First-principles data

When MgMnO2 (magnesium manganese oxide) in R-3m, rhombohedral is calculated with GGA-PBE (remark: not the ground state), the largest local magnetic moment (spin contribution) is 4.444 Bohr magnetons.

When FeB-type MnB (at 4.5 GPa) is calculated with PET-OMat-S (machine-learned potential), the average volume per atom is 8.2 Å3/atom. In the lab, MnB (Pnma) at ambient pressure shows a volume of 8.58 Å³/atom (diffraction).

We ran MACE-MPA-0 (machine-learned potential) on spinel CdGa2O4 in Fd-3m, cubic (+1% biaxial strain in the (001) plane) and found that its elastic strain energy is 0.913 meV atom⁻¹ and its mean in-plane stress σ∥ (positive = tensile) is 1.228 GPa.

We ran MACE-MPA-0 (machine-learned potential) on ordered HfTa0.5Nb0.5C2 in C2/m, monoclinic (+1.5% biaxial strain in the (001) plane) and found that its elastic strain energy is 11.23 meV atom⁻¹ and its mean in-plane stress σ∥ (positive = tensile) is 9.876 GPa.

When LiCaHSiO4 in P2_1, monoclinic is calculated with revPBE (remark: doubtful: it includes the strain energy of another functional's geometry), the formation energy from the elements is -2.35 eV per atom.

We ran SCAN on NaCuCdTe2 (sodium copper cadmium telluride) in P-4m2, tetragonal and found that its average volume per atom is 28.1 Å3/atom.

When WCrO6 (tungsten chromium oxide) in I4/mmm, tetragonal (at 7.5 GPa) is calculated with GGA-PBE (remark: doubtful), the density of electronic states g(E) within roughly 0.4 eV on either side of the Fermi level is 0.342 states/eV per atom.

We ran GGA-PBE on HfGe2SiO8 in C2, monoclinic and found that its formation energy from the elements is -2.23 eV per atom.

When ordered Sn0.25Ge0.5625Si0.1875 in Cm, monoclinic is calculated with GGA-PBE, the formation energy from the elements is 0.08 eV per atom.

When 2H-SiC is calculated with GGA-PBEsol, the elastic-constant Debye temperature TD is 1140 K. Experiment gives SiC (3C, F-43m) a Debye temperature of 1200 K (quoted as acoustic-phonon Debye temperature, approximate).

When KLaSn2O6 in P4/mmm (at 10 GPa) is calculated with MACE-MPA-0 (machine-learned potential), the average volume per atom is 13.0 Å3/atom.

We ran GGA-PBE on cubic HgTe in F-43m, cubic and found that its average volume per atom is 36.9 Å3/atom. As measured, it has a volume of 33.70 Å³/atom (diffraction).

We ran r²SCAN on the Fe-Pd compound FePd in R-3m, rhombohedral and found that its density of electronic states g(E) within roughly 0.2 eV on either side of the Fermi level is 0.855 states/eV per atom, its ⟨vF⟩ is 3.945 10⁵ m/s, its spin polarization P close to the Fermi level is -68.96 % and its largest local magnetic moment (spin contribution) is 3.161 Bohr magnetons. In the lab, FePd (CuAuI type, P4/mmm) shows an ordered moment of 2.85 μB (for Fe).

We ran GGA-PBE on ZrMoN2 (zirconium molybdenum nitride) in P-3m1, trigonal (+1% biaxial strain in the (11-20) plane) and found that its lattice parameter a is 2.986 Å, its unit-cell edge length c is 5.903 Å, its mass density is 7.908 g cm⁻³, its mean distance to the closest neighbouring atom is 2.236 Å, its min. Mo–1NN distance is 2.209 Å and its longest Mo bond length in the first coordination shell is 2.212 Å.

When Pb2TeSeO6 in Pm (-1% uniaxial strain along [010]) is calculated with GGA-PBEsol, the lattice parameter a is 4.439 Å, the lattice parameter b is 5.616 Å, the unit-cell edge length c is 6.694 Å, the mass density is 7.386 g cm⁻³, the mean distance to the closest neighbouring atom is 1.943 Å and the min. O–1NN distance is 1.704 Å.

We ran vdW-DF-cx on Sn2Si6C5Ge3 in P3m1, trigonal (+3% shear strain between [1-100] and [0001]) and found that its theoretical VBM–CBM gap is 0.00 eV.

When Sr4As2O in I4/mmm, tetragonal (-1.5% uniaxial strain along [110]) is calculated with LDA, the theoretical minimum direct band gap is 1.099 eV.

When LiCoPO4 in I-4, tetragonal is calculated with HSE, the largest local magnetic moment (spin contribution) is 2.708 Bohr magnetons. In the lab, LiCoPO4 (Pnma) shows an ordered moment of 3.54 μB (for Co, at a low temperature, by neutron diffraction, on a single crystal).

When 2H-GaSb is calculated with GGA-PBEsol (remark: doubtful: it includes the strain energy of another functional's geometry), the relative energy vs. the sphalerite-type polymorph is 9.96 meV atom⁻¹.

We ran CHGNet 0.3.0 (machine-learned potential) on Cd2AsCl in P3m1, trigonal (-1.2% biaxial strain in the (0001) plane) and found that its average volume per atom is 31.2 Å3/atom.

We ran SevenNet-l3i5 (machine-learned potential) on Ga3N2P in P6_3mc, hexagonal and found that its formation energy from the elements is -0.20 eV per atom.

When ordered Hf0.25Zr0.75O2 in Pmmm, orthorhombic is calculated with GGA-PBEsol, the theoretical VBM–CBM gap is 3.48 eV.

We ran GGA-PBE on the Ni-Cu-Al compound NiCu4Al2 in R3m, rhombohedral (+1.5% biaxial strain in the (0001) plane) and found that its average volume per atom is 13.0 Å3/atom.

We ran HSE on InGaAlP3 (indium gallium aluminum phosphide) in P3m1, trigonal and found that its theoretical VBM–CBM gap is 2.03 eV.